At the r²SCANh level, gadolinium(III) oxide in #167 shows a calculated band gap of 5.10 eV. In the lab, Gd2O3 (Ia-3) shows a band gap of 5.3 eV (approximate).

At the r2SCAN level, Pb$_3$CdS$_4$ in #221 (remark: doubtful: the cell and its end members may not have kept one structure) shows an energy of mixing from PbS and CdS in the Fm-3m structure of 58.33 meV/atom.

According to SCAN+rVV10, cesium lead trichloride in #167 has a volume of 34.8 Å³/atom. Experiment gives CsPbCl3 (Pm-3m) a volume of 35.22 Å³/atom (diffraction).

According to PBEsol, PdTeSe$_4$ in #10 has a density of states within about 0.4 eV of the Fermi level of 0.378 states/eV per atom, a shear modulus (Hill average) of 21.35 GPa, a Young's modulus (Hill average) of 56.04 GPa, a highest zone-centre vibration of the computed cell of 223.7 cm⁻¹, a Poisson's ratio (Hill average) of 0.312 and a longitudinal speed of sound in a polycrystal of 3.392 km/s.